zinc-blende CdS in F-43m
functional: LDA
volume per atom: 24 Å³/atom
lab value: volume 24.81 Å³/atom (diffraction)